Simulation summary

formula & space group & system & theory & remark & ionization potential [eV] & measured \\
\hline
CsY2TlSe4 & P-6m2 & (11-20) surface, 6.2 Å film & HSE06 & - & 4.49 & - \\
SnBiSe$_{3}$ (010) surface & P2$_{1}$/m & 4.0 Å film & HSE06 & - & 4.80 & - \\
PtSSe & R$\bar{3}$m & two-dimensional crystal, 4 layers & r²SCAN+D3(BJ) & - & 5.78 & - \\
silver(I) selenide (001) surface & Pnma & 13.8 Å film & HSE06 & - & 5.62 & - \\
CdZn$_{4}$Se$_{4}$Te (100) surface & Imm2 & 8.2 Å film & HSEsol & - & 6.02 & - \\
yttrium orthoaluminate (001) surface & Pnma & 7.7 Å film & PBEsol & - & 6.33 & - \\
VNbO$_{4}$ (001) surface & I4$_{1}$/a & 12.6 Å film & r²SCAN+D3(BJ)-ATM & - & 4.95 & - \\
tin diiodide & C2/m & two-dimensional crystal, 2 layers & r²SCAN+rVV10 & - & 5.97 & SnI2 (C2/m): ionisation energy = 5.64 eV (film, UPS) \\
Sb$_{6}$SSe$_{3}$Te$_{5}$ & Cm & two-dimensional crystal, 2 layers & HSE06+D3 & doubtful & 5.12 & - \\
H$_{2}$MnOCl$_{2}$ (100) surface & Pnma & 13.3 Å film & N12 & - & 5.45 & - \\
Al$_{2}$BAs$_{3}$ (010) surface & Imm2 & 11.4 Å film & PBEsol & - & 4.61 & - \\
RuPS (001) surface & P2$_{1}$/c & 5.4 Å film & HISS & - & 5.51 & - \\